Simulation summary

Sr2SeS in R-3m, rhombohedral | r2SCAN meta-GGA | ρ 4.07 g/cm3 | energy above the lowest-energy combination of other phases 6 meV atom⁻¹ | cohesion energy 4.68 eV per atom
CaTm2Se4 in Pnma, orthorhombic | HSE06 hybrid DFT | formation energy -2.14 eV per atom
Pd6S in P4/mmm, tetragonal | r2SCAN meta-GGA | compression modulus 167 GPa
Pd2Te (0 0 1) surface in Pnma, orthorhombic | r2SCAN+rVV10 | work function 4.73 eV
AgZnGaTe3 in Cm, monoclinic | HSE06 hybrid DFT | theoretical energy gap 0.98 eV
Mg4HgS5 in R3m, rhombohedral | r2SCAN meta-GGA | ion-clamped dielectric constant (r²SCAN) 4.46
2H-TaSe2 | optB88-vdW | volume 22.8 Å³ per atom; vs observed: volume 21.58 Å³/atom (diffraction)
AlB2-type ThSi2 | r2SCAN meta-GGA | ρ 7.81 g/cm3 | cohesion energy 5.72 eV per atom | DOS at the Fermi level 0.429 per eV per atom; vs observed: density 7.828 g/cm³ (hexagonal, X-ray)
SrCu3Si2 in C2/m, (101) surface | r2SCAN meta-GGA | surface energy 1.03 J m-2
CaWO4 in I41/a | PBEsol ΔSCF, scaled to measurement | Ce³⁺ 4f→5d_1 excitation energy 3.35 eV
AsSe2 in C2 | r2SCAN+D4 (remark: without LO-TO splitting) | highest phonon wavenumber at q = 0 (without LO–TO splitting) 281 cm-1
ThNbGe in I4/mmm, tetragonal | r2SCAN meta-GGA | ρ 9.68 g/cm3 | energy above the lowest-energy combination of other phases 10 meV atom⁻¹ | cohesion energy 6.00 eV per atom | DOS at the Fermi level 0.75 per eV per atom
IrZnIn in P42/mmc, tetragonal | r2SCAN meta-GGA | formation energy -0.29 eV per atom
Ca4Ta2O9 in P-3c1, trigonal | r2SCAN meta-GGA | self-trapped electron level depth 1.89 eV | stabilization energy due to electron self-trapping 0.71 eV | depth of the self-trapped electron level on Ta 1.89 eV
Ag2BeSiS4 in I-4, neutral S vacancy | r2SCAN meta-GGA | vacancy-induced Δμ_tot 0.00 μ_B
Al2GeTe in I-42d, tetragonal | r2SCAN meta-GGA | shear modulus 33 GPa | Young's modulus E 82 GPa